Simulation summary

rhombohedral ordered HfGa₀.₅Al₁.₅ (space group #166); PET-MAD-S 1.6 (machine-learned potential); shear modulus (Hill average) 91.51 GPa; Young's modulus (Hill average) 218.5 GPa; elastic constant C11 246.0 GPa; elastic constant C12 61.75 GPa; elastic constant C13 56.49 GPa; elastic constant C33 230.3 GPa
trigonal GeHInSr (space group #156); AFQMC; cohesive energy 3.102 eV/atom
trigonal AsB₄N₂P (space group #156), pressure: 6 GPa; PBEsol; lowest optical phonon at the zone centre (negative if imaginary) 128.6 cm⁻¹
tetragonal lanthanum silver fluoride LaAgF₄ (space group #123); r2SCAN; median energy of the optical transitions 11.93 eV
rhombohedral barium gold silicide BaAu₃Si (space group #160); PBEsol; formation energy -0.56 eV per atom
trigonal GaPSSi (space group #156); PBEsol+D3(BJ); volume 19.9 Å³ per atom
tetragonal indium tin telluride In₂SnTe (space group #122); GAM; volume 41.2 Å³ per atom
orthorhombic Cl (space group #64), pressure: 2 GPa; PET-OMAD-S+D3(BJ) (machine-learned potential) (remark: without LO-TO splitting); highest zone-center phonon 460 cm⁻¹; vs measured: Cl (Cmce) at ambient pressure: highest zone-centre phonon = 539 cm⁻¹ (Raman spectroscopy)
trigonal O₂SSc₂ (space group #164); PBEsol on HSE06 bands + spin-orbit coupling; electron mobility at 300 K (mean over directions) 61.80 cm²/(V s); electron mobility at 300 K (in the basal plane) 68.07 cm²/(V s); electron mobility at 300 K (along c) 49.25 cm²/(V s); hole mobility at 300 K (mean over directions) 25.85 cm²/(V s); hole mobility at 300 K (in the basal plane) 37.60 cm²/(V s); hole mobility at 300 K (along c) 2.346 cm²/(V s)
cubic Hf-Au-Co-Zn compound HfAuCoZn (space group #216); PET-OMat-S (machine-learned potential) (remark: not the ground state); lowest optical phonon at the zone centre (negative if imaginary) 111.4 cm⁻¹
tetragonal Ca₄Cd₄Ge₃Si (space group #107); r2SCAN; volume 23.6 Å³ per atom
tetragonal B₃N₂P (space group #119); PBEsol; static dielectric constant 9.7
monoclinic Be₂P₃SbSi₂ (space group #5); r2SCAN; computed smallest direct gap 1.115 eV
Cd2TiSe2S2 (space group Fmm2); PBEsol+DMFT; largest lasting moment of a d shell in the paramagnet 0.000 μB; largest instantaneous moment of a d shell 1.471 μB
tetragonal cadmium tin sulfide Cd₂SnS₄ (space group #121); TASK; hole mass (harmonic mean over directions) 1.007 m_e
hexagonal potassium gallium carbide KGaC (space group #194); PBEsol (remark: doubtful: differences from other cells or methods may come from unequal k-meshes, smearings or other settings); highest zone-centre vibration of the computed cell 669.6 cm⁻¹